Crystal  Space group  System  experiment  Functional  Calculated widest gap near the Fermi level [eV]  Calculated gap between filled and empty levels [eV]
ZrSiO4  I41/amd  Se substituting for Si, 1 in 6  undoped ZrSiO4 (I41/amd): band gap 7.1 eV (estimate from synchrotron-excited luminescence spectra)  DFT (LDA)  3.006  3.006
KNaCdSnS4  I-4, tetragonal  gallium at the cadmium position (GaCd), substituted fraction x = 1/4  -  AK13  3.149  0.000